When In3As2Sb (I-4m2) is calculated with SevenNet-l3i5 (machine-learned potential), the volume is 31.9 Å³ per atom.
We ran PET-OMat-S+D3(BJ) (machine-learned potential) on Sn2S3Se (P21/m) and found that its volume is 23.6 Å³ per atom.
When CuInO (P-42m) is calculated with r²SCAN, the volume is 17.1 Å³ per atom.
We ran PET-MAD-S 1.6 (machine-learned potential) on AgGa2 (P4/mmm) and found that its volume is 17.9 Å³ per atom.
We ran MACE-MPA-0 (machine-learned potential) on strontium copper tellurate (Fm-3m) and found that its volume is 13.0 Å³ per atom. In experiments on Sr2CuTeO6 (I4/m), the volume is 12.49 Å³/atom (diffraction).
When C4Ta3W (C2/m) is calculated with r²SCAN, the volume is 11.0 Å³ per atom.
We ran PET-MAD-S 1.6 (machine-learned potential) on CoIn9KNi (P-6m2) ((10-10) in-plane biaxial strain of -1.2%) and found that its volume is 23.1 Å³ per atom.
When tetragonal tungsten silicide is calculated with SevenNet-l3i5 (machine-learned potential), the volume is 13.7 Å³ per atom. In the lab, it shows a volume of 13.48 Å³/atom (diffraction).
When Cs3GaO3 (C2/m) is calculated with MACE-MPA-0+D3(BJ) (machine-learned potential), the volume is 23.5 Å³ per atom.
We ran DFT-LDA on N2NbZr (I4_1/amd) ((001) in-plane biaxial strain of +3%) and found that its volume is 11.5 Å³ per atom.
When monoclinic AlNbO4 (C2/m) (+1.5% biaxial strain in the (100) plane) is calculated with PET-OMAD-S (machine-learned potential), the volume is 12.0 Å³ per atom.
We ran r2SCAN+D4 on Sb (Fm-3m) and found that its volume is 26.7 Å³ per atom. In the lab, it shows a volume of 24.49 Å³/atom (diffraction).
We ran SevenNet-l3i5 (machine-learned potential) on As4BaLaPd4 (C2/m) and found that its volume is 21.0 Å³ per atom.
When titanium(IV) oxide (Pnma) is calculated with GGA-PBE, the volume is 17.0 Å³ per atom. When TiO2 (P42/mnm) is measured, the volume is 10.38 Å³/atom (diffraction).
We ran GGA-PBE on Ni3PbS2Sn (R-3m) ((0001) in-plane biaxial strain of +3%) and found that its volume is 18.1 Å³ per atom.
We ran rSCAN on N3Sc2Y (P-3m1) and found that its volume is 12.5 Å³ per atom.